First-principles data

CuMn₂Te₄ (#227) by r2SCAN → formation energy -0.38 eV/atom
Tl2SbF5 (Cmcm) by HSE06 → calculated minimum direct energy gap 4.54 eV
NiTe₃ (#167) by r2SCAN+rVV10 → ρ 7.76 g/cc, energy above the convex hull of competing phases 101 meV per atom, atomisation energy per atom 3.19 eV/atom, D(EF) 0.43 per eV per atom
Na₂NiInF₇ (#74) by r2SCAN → average volume per atom 13.3 Å³ per atom
AgSrF₄ (#140) by r2SCAN → ρ 4.89 g/cc, energy above the convex hull of competing phases -10 meV per atom, atomisation energy per atom 4.16 eV/atom
Mn₆CoAl₃ (#166) by r2SCAN → maximum local magnetic moment 3.59 μB, saturation magnetisation μ_0M_s 0.48 T, magnitude of the spin polarization at the Fermi level 30 %
CuVBr₃ (#63) by r2SCAN+U+rVV10 → maximum local magnetic moment 2.54 μB, saturation magnetisation μ_0M_s 0.00 T, E(lowest non-FM order) − E(FM) -74.6 meV per magnetic atom
Sr₂ScOsO₆ double perovskite by r2SCAN+rVV10 → formation energy -2.85 eV/atom
Lu₂C (#166) by r2SCAN+rVV10 → maximum local magnetic moment 0.01 μB, saturation magnetisation μ_0M_s 0.03 T, magnitude of the spin polarization at the Fermi level 35 %, E(lowest non-FM order) − E(FM) 4 meV per magnetic atom
calcite LuBO₃ by r2SCANh → calculated minimum direct energy gap 7.13 eV, ρ 6.91 g/cc, energy above the convex hull of competing phases 17 meV per atom [measured: LuBO3 (phase not stated): density 6.9 g/cm³]
Ba₂YGaTe₅ (#46) by r2SCAN → ρ 5.02 g/cc, energy above the convex hull of competing phases 79 meV per atom, atomisation energy per atom 3.97 eV/atom
KCu₂CrCl₆ (#148) by PBE → ρ 2.76 g/cc, energy above the convex hull of competing phases 20 meV per atom, atomisation energy per atom 3.11 eV/atom
Li₄TiO₄ (#63) by derived from G₀W₀@HSE06 → band gap increase from HSE06 to G0W0 1.70 eV
UFe₂P₂ (#139) by r2SCAN → ρ 9.60 g/cc, energy above the convex hull of competing phases -10 meV per atom, atomisation energy per atom 5.06 eV/atom, D(EF) 0.72 per eV per atom
WO2Br2 (Cc) by vdW-DF3-opt2 → exfoliation energy 13.6 meV Å⁻²
beta-LiFePO₄ by r2SCAN+U+rVV10 → maximum local magnetic moment 3.45 μB, saturation magnetisation μ_0M_s 0.00 T, E(lowest non-FM order) − E(FM) -5 meV per magnetic atom [measured: LiFePO4 (olivine, orthorhombic, Pnma): ordered moment 4.09 μB (for Fe, quoted from earlier work); LiFePO4 (orthorhombic olivine, Pnma): saturation moment per atom 0.6286 μB (single crystal, in a saturating field, 5 K, pulsed-field magnetization)]
NaCu₃S₃ (#156), spin-restricted by r2SCAN → ρ 4.19 g/cc, atomisation energy per atom 3.55 eV/atom, D(EF) 0.707 per eV per atom
BaSbS₂I (#15) by PBE → net magnetization 0.00 μB per atom
Sc₃Al (#221) by PBE → net magnetization 0.00 μB per atom
CaBePCl (#164) by r2SCAN+rVV10 → formation energy -1.56 eV/atom
YPtSb (#216) by PBE → ρ 9.29 g/cc, energy above the convex hull of competing phases -162 meV per atom, atomisation energy per atom 5.36 eV/atom
Ca₇Hg₃N₂ (#65) by r2SCAN → ρ 5.28 g/cc, atomisation energy per atom 2.87 eV/atom
Ba₄CrO₅ (#63) by r2SCAN+U+rVV10 → formation energy -2.68 eV/atom
NaBaInSb₂ (#119) by r2SCAN+rVV10 → formation energy -0.74 eV/atom